Simulation summary

rock-salt RbCl (Fm-3m); SevenNet-0 (machine-learned potential); V/N: 37.8 Å³ per atom [experiment: volume = 35.60 Å³/atom (diffraction)]
BaSnZr<sub>2</sub>O<sub>6</sub> (P4/mmm, tetragonal); PET-MAD-S 1.6 (machine-learned potential); V/N: 14.6 Å³ per atom
FeAuNi<sub>2</sub> (R-3m, rhombohedral); SevenNet-0 (machine-learned potential); V/N: 13.8 Å³ per atom
B3NP2 (P3m1); DFT (PBEsol); electron band mass: 0.41 m_0
ScNbGa<sub>2</sub> (Pmm2, orthorhombic); DFT (PBEsol); a-axis lattice constant: 2.901 Å; length of lattice vector b: 4.576 Å; lattice parameter c: 5.345 Å; crystallographic density D<sub>x</sub>: 6.490 g/cm^3; avg. NN distance r<sub>NN</sub>: 2.812 Å
GeSi3 (P-6m2), -0.75% biaxial strain in the (11-20) plane; PET-OMAD-S (machine-learned potential); frequency of the lowest Γ-point optical mode (negative values denote imaginary frequencies): 56.89 1/cm
MgZrN2 (R-3m); DFT (PBEsol); C<sub>33</sub>: 348.0 GPa; C<sub>44</sub>: 98.47 GPa; ν (Hill average): 0.217; speed of sound (longitudinal, polycrystalline): 8.309 km s⁻¹; polycrystalline transverse sound velocity: 4.995 km s⁻¹; Θ<sub>D</sub> (elastic): 732.7 K
Al5InSb6 (P31m), -1% biaxial strain in the (0001) plane; DFT (PBE); V/N: 30.8 Å³ per atom
dicopper selenide (Pn-3m, cubic), at a pressure of 1.5 GPa; DFT (PBE); computed VBM–CBM gap: 1.59 eV [experiment: Cu2Se (phase not stated) at ambient pressure: band gap = 1.4 eV (300 K, indirect)]
AlBNP (P-6m2, hexagonal), in the GaBNP lattice; DFT-LDA; computed minimum direct energy gap: 0.744 eV
Mg<sub>2</sub>CuO<sub>3</sub> (Immm, orthorhombic), +0.8% uniaxial strain parallel to [010]; DFT (PBE); V/N: 9.7 Å³ per atom
Zr<sub>4</sub>AgCu (C2/m, monoclinic), +0.75% uniaxial strain parallel to [010]; DFT-LDA; density of states within about 0.2 eV of the Fermi energy: 0.681 states/eV per atom
RbTl<sub>2</sub>CrO<sub>3</sub> (Pnma, orthorhombic); PBE+U; heat of formation: -1.31 eV atom⁻¹
monoclinic Ta2WCN2 (#6), +2.4% uniaxial deformation along [001]; r2SCAN meta-GGA; density of states within about 0.2 eV of the Fermi energy: 0.134 states/eV per atom; strain-induced change in total energy: 8.518 meV/atom; uniaxial stress (tension positive): 10.16 GPa
RbInH<sub>4</sub> (I-4m2, tetragonal); MACE-MPA-0+D3(BJ) (machine-learned potential) (remark: without LO-TO splitting); top zone-centre optical mode: 1645 1/cm
TlAuBi<sub>2</sub> (P4/mmm, tetragonal); PET-OMAD-S (machine-learned potential); C<sub>11</sub>: 66.37 GPa; C<sub>12</sub>: 67.81 GPa; C<sub>13</sub>: 57.42 GPa; C<sub>33</sub>: 63.88 GPa; C<sub>44</sub>: 9.87 GPa
ZnAl<sub>2</sub>ZrN<sub>4</sub> (Pm, monoclinic), at a pressure of 3 GPa; GLLB-SC; electron band mass: 0.37 m_0
4H-GeC (P63mc), started as P63mc; PET-MAD-S 1.6 (machine-learned potential); ΔE relative to R3m: 2.40 meV/atom
InSe, sheet; HSE06@PBE; ionization potential (IP): 6.40 eV
RuTa<sub>2</sub>NbO<sub>8</sub> (Cmmm, orthorhombic); DFT-LDA; heat of formation: -2.67 eV atom⁻¹
Nb5Si3 (I4/mcm), +3% biaxial strain in the (001) plane; DFT (PBEsol); a-axis lattice constant: 6.742 Å; lattice parameter c: 11.55 Å; crystallographic density D<sub>x</sub>: 6.942 g/cm^3; avg. NN distance r<sub>NN</sub>: 2.595 Å; minimum distance from Nb to its nearest neighbors: 2.602 Å; maximum first-shell bond length around niobium: 3.234 Å [experiment: unstrained Nb5Si3 (I4/mcm): density = 7.16 g/cm³; unstrained Nb5Si3 (α, tetragonal, Cr5B3 type, I4/mcm): a = 6.57, c = 11.884 Å]
KBe<sub>3</sub>CoF<sub>9</sub> (P-6c2, hexagonal); PBE+U; net magnetic moment μ: 0.21 μB per atom
L12 Ni<sub>3</sub>Fe (Pm-3m, cubic), biaxially strained by +1% in the (001) plane; DFT (PBEsol); net magnetic moment μ: 1.17 μB per atom [experiment: unstrained Ni3Fe (Cu3Au type, Pm-3m): saturation moment per atom = 1.2 μB (0 K, ordered state)]
TaSb<sub>2</sub>VO<sub>10</sub> (Amm2, orthorhombic), biaxially strained by +0.75% in the (010) plane; DFT (PBEsol) (remark: doubtful); reciprocal of the direction-averaged inverse hole effective mass: 2.348 m_0